First-principles data

cubic sodium hydride (space group Fm3̄m, cubic) by r2SCAN+rVV10 → G 22 GPa, tensile modulus 51 GPa
rhombohedral Rb₄Hf₄Ge₃O₁₆(101̄1) surface (space group R3m, rhombohedral) by r2SCAN → surface energy per unit area 0.57 J/m^2
orthorhombic NaCaDyZn₃O₆ (space group P2₁2₁2₁, orthorhombic) by r2SCAN → bulk modulus 115 GPa
tetragonal Y₅ZnSe₄(001) surface (space group I4/m, tetragonal) by r2SCAN → workfunction 2.98 eV
tetragonal AgGaSiS₄(100) surface (space group I4̄, tetragonal) by r2SCAN → IP 6.53 eV
tetragonal ScMnCo₄Al₂ (space group P4/mmm, tetragonal) by r2SCAN → theoretical density 6.49 g/cm^3, atomisation energy per atom 4.54 eV atom⁻¹, density of states at the Fermi energy 0.164 per eV per atom
monoclinic W₂Si₃O₁₂ (space group C2/c, monoclinic) by r2SCAN → cell volume per atom 12.3 Å³ per atom
monoclinic SrBiFeTiO₆ (space group Pc, monoclinic) by r2SCAN+U → max. atomic moment 3.94 Bohr magnetons, magnetization 0.00 T, energy by which FM order is favored over the best competing order -90.6 meV per magnetic atom
monoclinic In₃Se₄ (space group C2/m, monoclinic) by r2SCAN → G 10 GPa, tensile modulus 26 GPa
orthorhombic CdZnSiAs₂S(130) surface (space group Cmc2₁, orthorhombic) by r2SCAN → surface energy per unit area 0.45 J/m^2
triclinic SiB₂C₄SOClF₂₇ (space group P1, triclinic) by HSE06 → calculated direct gap Eg^dir 6.19 eV
hexagonal V₇Si₂N₁₀ (space group P6₃/mmc, hexagonal) by r2SCAN → theoretical density 5.31 g/cm^3, ΔE vs. competing phases 64 meV/atom, atomisation energy per atom 5.98 eV atom⁻¹, density of states at the Fermi energy 0.27 per eV per atom
monoclinic Mg₂HfZr₃N₆ (space group C2, monoclinic) by r2SCAN → lowest plasma energy Ep over electric-field directions 4.77 eV, principal plasma energy ratio ħω_p,mid/ħω_p,max 0.93, solar absorptance αs (flat surface) 51 %, daylight transmittance at a film thickness of 200 nm 10 %, −Re(ε)/Im(ε) at a wavelength of 555 nm 0.00, optical reflectance for 555 nm light 8 %
tetragonal Tl₂Pd₂O₅ (space group P4₂/mmc, tetragonal) by r2SCAN (remark: the magnetic order is undecided) → magnetization M 0.04 μB/atom
β-manganese dioxide by HSE06 → calculated direct gap Eg^dir 2.20 eV, theoretical density 5.29 g/cm^3, ΔE vs. competing phases -33 meV/atom [experiment: band gap = 0.26 eV (powder), density = 5.03 g/cm³ (pyrolusite, 298 K)]
monoclinic barium iodate (space group C2/c, monoclinic) by DD-r2SCANH with spin-orbit coupling → bandgap difference (lowest direct − fundamental, DD-r2SCANH) 0.13 eV
monoclinic LuScAl₂O₆ (space group P2₁/m, monoclinic) by r2SCAN → formation energy per atom -3.58 eV atom⁻¹
hexagonal LuGa₃ (space group P6₃/mmc, hexagonal) by r2SCAN → cell volume per atom 18.3 Å³ per atom [experiment: LuGa3 (Pm-3m): volume = 18.11 Å³/atom (diffraction)]
cubic Li₁₂Al₃Si₄ (space group I4̄3d, cubic) by r2SCAN → theoretical density 1.59 g/cm^3, ΔE vs. competing phases 135 meV/atom, atomisation energy per atom 2.68 eV atom⁻¹, density of states at the Fermi energy 0.30 per eV per atom
rhombohedral Ni₃MnO₆ (space group R3, rhombohedral), double counting: following, bands: r2scan, kelvin: 600, wavelength: 633 by r2SCAN+DMFT at 600 K with no U on the anions → reflectivity at 633 nm (DMFT) 30 %, DMFT-calculated linear absorption coefficient for 633 nm light 24.6 per μm, DMFT absorption onset (α = 5 μm⁻¹) in the insulating state 0.7 eV, DMFT solar absorptance of a 200 nm film 93 %
tetragonal Sr₂BiF₂(102) surface (space group I4/mmm, tetragonal) by r2SCAN+rVV10 → surface energy per unit area 0.66 J/m^2
tetragonal Sr₃BiF₄(100) surface (space group P4/mmm, tetragonal) by r2SCAN → surface energy per unit area 0.68 J/m^2
monoclinic CuPd₃O₄ (space group P2/m, monoclinic) by r2SCAN+U → cell volume per atom 11.8 Å³ per atom
orthorhombic cobalt digermanide (space group Cmce, orthorhombic) by isotropic Eliashberg theory in r2SCAN → superconducting Tc within the isotropic approximation to Eliashberg theory 0.0 K
MgTe (space group Fm-3m), temperature: 300 by r2SCAN+rVV10 → maximum directional lattice thermal conductivity at room temperature from the Boltzmann transport equation with r2SCAN 5.14 W/(m K), direction-averaged phonon thermal conductivity of the isotopically pure crystal at room temperature from the Boltzmann transport equation with r2SCAN 5.23 W/(m K), four-phonon contribution to the total scattering rate of heat-carrying phonons at room temperature (BTE, r2SCAN) 22.3 %, Λ at κ_cum/κL = 0.5 (r2SCAN phonon BTE, 300 K) 47.0 nm, lattice thermal conductivity along the a axis at room temperature from the Boltzmann transport equation with r2SCAN 5.14 W/(m K), κph(300 K) parallel to b from the Peierls–Boltzmann equation at the r²SCAN level 5.14 W/(m K)
tetragonal HgAl₂GeAs₄ (space group I4̄2m, tetragonal), temperature: 600, bands: hse06, carriers: electrons, doping: 19 by r2SCAN's bands fitted to HSE06's (with spin-orbit coupling) → input bandgap (HSE06+SOC) 1.18 eV
orthorhombic Ti₆SiN₄ (space group Cmcm, orthorhombic) by r2SCAN → theoretical density 5.05 g/cm^3, ΔE vs. competing phases 35 meV/atom, atomisation energy per atom 6.33 eV atom⁻¹, density of states at the Fermi energy 0.54 per eV per atom
Rb5ErBr8 (space group C2/m) by r2SCAN+rVV10 (remark: 4f moments left out) → magnetization M 0.00 μB/atom
orthorhombic NbNF₂ (space group Pmc2₁, orthorhombic) by r2SCAN → cell volume per atom 16.0 Å³ per atom
layered lithium niobite by HSE06 → calculated direct gap Eg^dir 2.41 eV, calculated energy gap including spin-orbit interaction 2.34 eV
Mg2CrNb2O8 (space group P-1) by r2SCAN+U → theoretical density 4.69 g/cm^3
hexagonal Rb₂LiSb (space group P6₃/mmc, hexagonal), temperature: 600, bands: hse06, carriers: holes, doping: 19 by r2SCAN's bands fitted to HSE06's (with spin-orbit coupling) → input bandgap (HSE06+SOC) 1.09 eV